rSCAN gives ordered ZnInAsSe0.5S0.5 (Pm) (sheared by +2.25% between the [100] and [010] axes) a calculated band gap E_g of 0.49 eV.
Measurements on unstrained Al2 Ru1 (Fddd) find a band gap of 0.3 eV (polycrystal, 95% dense, Arrhenius fit of resistivity above 500 K). SCAN+rVV10 predicts that Al2 Ru1 (Fm-3m) (at the lattice parameters of PtAl2) has a calculated band gap E_g of 0.00 eV.
WC predicts that Ge1 O1 Rb1 (I4/mmm) has a calculated band gap E_g of 0.00 eV.
HSE predicts that As1 In2 O6 P1 (R3m) has a calculated band gap E_g of 3.39 eV.
HISS predicts that C4H6As10 (P21/c) has a calculated band gap E_g of 0.82 eV.
PBEsol+DMFT predicts that Cd2 Mn1 N4 P1 (Amm2) (at the lattice parameters of Zn2MnPN4) has a calculated band gap E_g of 0.93 eV.
r²SCAN predicts that GaGeTe3 (P-31m) has a calculated band gap E_g of 0.29 eV.
HSE predicts that Br6 Na2 U1 (Fm-3m) (remark: doubtful) has a calculated band gap E_g of 0.00 eV.
vdW-DF2 gives Hg1 Pb3 Se2 Te2 (Cmmm) (+2.4% biaxial (010) strain at constant perpendicular cell length) a calculated band gap E_g of 0.00 eV.
AM05 predicts that Ni6 Pd2 Pt1 (C2/m) has a calculated band gap E_g of 0.00 eV.
r²SCANh predicts that C10H22Cl4Se2Sn (C2/c) (external pressure of 0.5 GPa) has a calculated band gap E_g of 3.97 eV.
HSE predicts that ordered Hg0.25Zn0.75S (P3m1) (under biaxial strain of -1% in the (0001) plane) has a calculated band gap E_g of 1.85 eV.